First-principles data

diaspore (AlO(OH)) (Pnma); r²SCAN+rVV10; formation energy: -2.55 eV/atom; vs experiment: formation enthalpy = -999 kJ/mol (diaspore, 298 K)
wurtzite magnesium telluride (P6₃mc), on the r2SCAN+rVV10 structure; DD-r²SCANH with spin-orbit coupling; calculated band gap: 3.91 eV; vs experiment: band gap = 3.49 eV (β, wurtzite, direct)
zinc-blende mercury selenide; AM05; isotropic shear modulus: 15.6 GPa; isotropic Young's modulus: 42.1 GPa; isotropic Poisson's ratio: 0.354; elastic constant C11: 59.3 GPa; elastic constant C12: 42.8 GPa; elastic constant C13: 42.8 GPa; vs experiment: shear modulus = 14.8 GPa (isotropic average of measured elastic constants), Poisson's ratio = 0.361 (isotropic average of measured elastic constants), C11 = 62.2 GPa (zinc blende, 292 K, ultrasound), C12 = 44 GPa (cubic)
ilmenite nickel titanate; rev-vdW-DF2; formation energy: -2.23 eV/atom; vs experiment: formation enthalpy = -1201 kJ/mol (298 K)
gamma-copper(I) bromide (F4̄3m); revPBE+D3; elastic constant C33: 57.7 GPa; elastic constant C44: 13.4 GPa; elastic constant C66: 13.4 GPa; vs experiment: C44 = 14.7 GPa
tetragonal bismuth oxyselenide (I4/mmm); vdW-DF2; volume: 20.9 Å³/atom; vs experiment: volume = 18.49 Å³/atom (diffraction)
CuFeS2 (I-42d); revPBE; longitudinal speed of sound: 4.94 km/s; transverse speed of sound: 2.39 km/s; Debye temperature: 301 K; vs experiment: longitudinal speed of sound = 4.72 km/s (tetragonal chalcopyrite, ceramic, 300 K, ultrasonic 5 MHz transducer), transverse speed of sound = 2.536 km/s (tetragonal chalcopyrite, ceramic, 300 K, ultrasonic 5 MHz transducer), Debye temperature = 294 K (chalcopyrite)
dwornikite (NiSO₄·H₂O); r²SCAN+D3; volume: 9.3 Å³/atom; vs experiment: volume = 9.53 Å³/atom (diffraction)
zircon dysprosium vanadate; SCAN; elastic constant C33: 330 GPa; elastic constant C44: 48.3 GPa; elastic constant C66: 18.4 GPa; vs experiment: C66 = 15 GPa
wurtzite cadmium sulfide (P6₃mc); HSE06+D3 (remark: without LO-TO splitting); highest zone-center phonon frequency: 312 cm-1; vs experiment: CdS (F-43m): highest zone-centre phonon = 246 cm⁻¹ (film, 4.1 nm, 100 K, in situ resonant Raman)
orthorhombic platinum silicide; vdW-DF-cx; formation energy: -0.68 eV/atom; vs experiment: formation enthalpy = -120 kJ/mol (298.15 K)
Cs2HgSn3S8 (P212121), on the r2SCAN+rVV10 structure; r²SCAN0; calculated least direct gap: 3.51 eV; vs experiment: band gap = 2.72 eV (orthorhombic)
tetragonal dimanganese boride; vdW-DF2; volume: 9.3 Å³/atom; vs experiment: volume = 9.29 Å³/atom (diffraction)
orthorhombic vanadium(III) oxychloride (Pmmn); revTPSS (remark: it relaxed far from the starting structure); lattice constant a: 3.292 Å; lattice constant b: 3.793 Å; lattice constant c: 9.489 Å; vs experiment: a = 3.295 Å (powder X-ray Rietveld refinement, on the paper's own axes)
kyawthuite (bismuth antimonate) (C2/c); DFT (r2SCAN); lattice constant a: 12.056 Å; lattice constant b: 4.917 Å; lattice constant c: 5.507 Å; cell angle β: 104.96 degrees; vs experiment: b = 4.878 Å (single crystal, single-crystal XRD, on the paper's own axes)
Nb₂CAs MAX phase (P6₃/mmc); SCAN (remark: without LO-TO splitting); highest zone-center phonon frequency: 605 cm-1
Na2CdSnS4 (C2), on the r2SCAN+rVV10 structure; HSE06 with spin-orbit coupling; calculated least direct gap: 2.97 eV
sulvanite (Cu₃VS₄), on the r2SCAN structure; r²SCANh; calculated band gap: 1.86 eV; vs experiment: band gap = 1.3 eV (infrared absorption edge)
monoclinic Bi₂Mo₂O₉ (P2₁/c); r²SCAN+rVV10; lattice constant a: 11.796 Å; lattice constant b: 10.762 Å; lattice constant c: 16.722 Å; cell angle β: 134.66 degrees
PbCl2-type barium bromide, on the r2SCAN+rVV10 structure; G0W0 from PBE; calculated least direct gap: 6.54 eV
orthorhombic CsGdCdSe₃ (Cmcm); r²SCAN+D4 (remark: in its own antiferromagnetic order); net magnetic moment: 0.00 μB/atom
hcp holmium; BLYP; isotropic shear modulus: 25.1 GPa; isotropic Young's modulus: 62.4 GPa; isotropic Poisson's ratio: 0.244; elastic constant C11: 71.6 GPa; elastic constant C12: 21.5 GPa; elastic constant C13: 25.1 GPa; vs experiment: shear modulus = 26.3 GPa (hcp, 300 K), Young's modulus = 67.1 GPa (293 K), Poisson's ratio = 0.231 (polycrystal, 295 K), C11 = 76.5 GPa (295 K, measured values compiled by Hearmon), C12 = 25.6 GPa (295 K, measured values compiled by Hearmon), C13 = 21 GPa (295 K, measured values compiled by Hearmon)
zircon terbium vanadate; r²SCAN0; elastic constant C33: 350 GPa; elastic constant C44: 52.6 GPa; elastic constant C66: 17.3 GPa; vs experiment: C66 = 13.1 GPa
A15 trichromium silicide; r²SCAN+D4; formation energy: -0.19 eV/atom; vs experiment: formation enthalpy = -33 kcal/mol (298 K)